Calculated properties

r²SCAN run on vanadium tungsten selenide VWSe5 (space group Pmn21), under 2.5 GPa finished: maximum site-projected spin moment = 1.080 μB
PBEsol run on ordered Hf0.5Ti0.5O2 (space group C2/m), (001) biaxial strain, ε∥ = +2.4%, ε⊥ = 0 finished: nearest-neighbor distance averaged over all atoms = 1.986 Å, minimum first-shell distance around Hf = 2.055 Å, maximum first-shell bond length around hafnium = 2.161 Å
PBEsol run on lithium indium gallium arsenide Li4In2GaAs (space group R-3m), +0.8% uniaxial strain parallel to [11-20] finished: V/N = 17.3 A^3/atom
r²SCAN+rVV10 run on lead tin sulfide PbSnS2 (space group R-3m), fixed PbZnS2 cell finished: calculated electronic band gap = 0.00 eV [experiment: unstrained PbSnS2 (Pnma): optical gap 1.05 eV]
LDA run on ordered Ti0.5Hf0.5C (space group P63mc) finished: V/N = 13.4 A^3/atom
PBE run on Ca5As3H (space group P63/mcm), -1% biaxial strain in the (0001) plane finished: CBM effective mass = 0.82 m0
PBEsol run on double perovskite Sr2MgWO6 (space group I4/m), +0.8% uniaxial strain parallel to [001] finished: CBM effective mass = 1.18 m0
SevenNet-0 (machine-learned potential) run on SrCaZrRuO6 (space group Pmmm) finished: lowest optical-branch frequency at the BZ center (negative for an imaginary mode) = -188.6 cm⁻¹
LAK run on magnesium scandium lead oxide MgSc2PbO6 (space group Imm2) finished: calculated smallest direct gap = 0.994 eV
PBE run on Ta2NbVO10 (space group Pm), +3% uniaxial strain along [100] finished: V/N = 14.0 A^3/atom
TASK run on CdZnTe2 (space group R3m) finished: calculated smallest direct gap = 2.176 eV
PBEsol run on Ni finished: average DOS within approximately ±0.2 eV of the Fermi level = 1.649 states/eV per atom, Fermi-surface average of vF = 2.842 10⁵ m/s, spin polarization P close to the Fermi level = -79.28 %, modulus of rigidity (Hill average) = 105.7 GPa, Hill-averaged Young's modulus = 274.4 GPa, stiffness matrix element C11 = 312.5 GPa [experiment: shear modulus 78 GPa (approximate), Young's modulus 199.5 GPa (fcc), C11 245 GPa (fcc)]
PBEsol run on NaLaFeTaO6 (space group F-43m) (remark: doubtful) finished: V/N = 12.0 A^3/atom
PET-OMat-S (machine-learned potential) run on cubic double perovskite Cs2InSbBr6, (111) plane strained biaxially by -2% finished: V/N = 41.5 A^3/atom
r²SCAN run on Ag5CuSn2 intermetallic (space group Pm) finished: minimum first-shell distance around Ag = 2.825 Å, maximum first-shell bond length around silver = 3.106 Å
PBEsol run on MoSiC2 (space group P3m1), (10-10) biaxial strain, ε∥ = +3%, ε⊥ = 0 (remark: without LO-TO splitting) finished: maximum zone-center phonon frequency (no LO-TO splitting) = 733 cm⁻¹
r²SCAN run on ordered W0.5Mo0.5S2, 2D form, -1% in-plane biaxial strain finished: CBM effective mass = 0.41 m0
PBE run on Na2CuGe2O6 (space group P21/c) (remark: doubtful) finished: hole effective mass mh* harmonically averaged over directions = 9.107 m0
revPBE run on potassium zinc phosphide KZnP (space group P63/mmc), (0001) plane strained biaxially by -1% finished: elastic strain energy = 2.258 meV per atom, ⟨σ∥⟩ (tension positive) = -1.343 GPa
PW91 run on CoS2 (space group Pa-3) finished: average DOS within approximately ±0.4 eV of the Fermi level = 0.527 states/eV per atom, spin polarization P close to the Fermi level = 33.73 %, maximum site-projected spin moment = 0.771 μB [experiment: ordered moment 0.85 μB (for Co, neutron diffraction)]
PBE run on Mn3PdN antiperovskite, ferromagnetic finished: V/N = 12.2 A^3/atom [experiment: Mn3PdN (Pm-3m): volume 12.60 Å³/atom (diffraction)]
PBEsol run on sodium fluoride NaF2, 2D form (remark: doubtful) finished: vacuum work function = 6.33 eV
PET-OMat-S (machine-learned potential) run on C54 TiSi2 (space group Fddd), (001) plane strained biaxially by +1% finished: V/N = 14.4 A^3/atom [experiment: unstrained TiSi2 (Fddd): volume 14.14 Å³/atom (diffraction)]
LDA run on tantalum vanadium sulfide TaVS5 (space group Pm) finished: V/N = 19.5 A^3/atom